[DFT (r2SCAN)] Ni2Pt7 (space group #162): shear modulus μ = 87 GPa, tensile modulus = 234 GPa
[r2SCAN+rVV10] Ga4GeSiTe4 (space group #156): shear modulus μ = 21 GPa, tensile modulus = 51 GPa
[DFT (r2SCAN)] BaV8O21 (space group #2): shear modulus μ = 37 GPa, tensile modulus = 94 GPa
[DFT (r2SCAN)] CrIr3 (space group #194): shear modulus μ = 200 GPa, tensile modulus = 496 GPa
[DFT (r2SCAN)] Cu29O16 (space group R-3m): shear modulus μ = 4 GPa, tensile modulus = 12 GPa
[DFT (LDA)] KNaCaY2ZrSb2SeCl2 (space group #129): shear modulus μ = 24 GPa, tensile modulus = 62 GPa
[DFT (r2SCAN)] HgCd2ZnO4 (space group #82): shear modulus μ = 16 GPa, tensile modulus = 45 GPa
[DFT (r2SCAN)] hexagonal monocalcium aluminate: shear modulus μ = 46 GPa, tensile modulus = 117 GPa
[DFT (r2SCAN)] Ra3Ba13O16 (space group Im-3m): shear modulus μ = 36 GPa, tensile modulus = 93 GPa
[DFT (r2SCAN)] Zr3NbMoMnGe3 (space group #19): shear modulus μ = 81 GPa, tensile modulus = 204 GPa
[r2SCAN+rVV10] Sc2W3O12 (scandium tungstate) (space group #60): shear modulus μ = 23 GPa, tensile modulus = 55 GPa
[DFT (r2SCAN)] SmPd2Pb (space group #51): shear modulus μ = 26 GPa, tensile modulus = 70 GPa
[r2SCAN+rVV10] ZnBe3Te4 (space group #186): shear modulus μ = 37 GPa, tensile modulus = 91 GPa
[DFT (r2SCAN)] KBaAlMoO6 (space group F-43m): shear modulus μ = 104 GPa, tensile modulus = 261 GPa
[DFT (r2SCAN)] Hf2ZrGe3 (space group #62): shear modulus μ = 73 GPa, tensile modulus = 185 GPa
[r2SCAN+rVV10] CsKBiS2 (space group #7): shear modulus μ = 5 GPa, tensile modulus = 13 GPa
[r2SCAN+rVV10] NaNbMo2S6 (space group #147): shear modulus μ = 37 GPa, tensile modulus = 93 GPa
[DFT (r2SCAN)] yttrium hafnate pyrochlore: shear modulus μ = 103 GPa, tensile modulus = 260 GPa
[DFT (r2SCAN)] HfRh (space group #63): shear modulus μ = 34 GPa, tensile modulus = 95 GPa
[DFT (r2SCAN)] WFeAl2Si2 (space group F222): shear modulus μ = 120 GPa, tensile modulus = 298 GPa
[DFT (r2SCAN)] LaCuOI2 (space group #11): shear modulus μ = 13 GPa, tensile modulus = 31 GPa
[r2SCAN+rVV10] wurtzite ZnS (space group P63mc): shear modulus μ = 35 GPa, tensile modulus = 91 GPa [observed: shear modulus = 33.3 GPa (single crystal), Young's modulus = 87.3 GPa (single crystal)]
[DFT (r2SCAN)] Mg8Al16O31 (space group #160): shear modulus μ = 104 GPa, tensile modulus = 264 GPa
[DFT (r2SCAN)] NaCa3Mn6O16 (space group #8): shear modulus μ = 58 GPa, tensile modulus = 152 GPa
[DFT (r2SCAN)] Ca3Hf5C5O3 (space group P4/mmm): shear modulus μ = 139 GPa, tensile modulus = 332 GPa
[DFT (r2SCAN)] NaNb4C2N3 (space group R-3m): shear modulus μ = 134 GPa, tensile modulus = 331 GPa
[DFT (r2SCAN)] W3Te2Se4 (space group Cm): shear modulus μ = 22 GPa, tensile modulus = 53 GPa
[DFT (r2SCAN)] NaRh5P3 (space group #129): shear modulus μ = 66 GPa, tensile modulus = 169 GPa
[r2SCAN+U] TbCrO3 (terbium chromite) (space group #62): shear modulus μ = 106 GPa, tensile modulus = 271 GPa
[DFT (r2SCAN)] Hf4Zr2PbSnB10 (space group #156): shear modulus μ = 138 GPa, tensile modulus = 326 GPa
[DFT (r2SCAN)] Sc4Ti3WN8 (space group R-3m): shear modulus μ = 185 GPa, tensile modulus = 451 GPa
[DFT (r2SCAN)] Ni2GeSi3 (space group #160): shear modulus μ = 53 GPa, tensile modulus = 143 GPa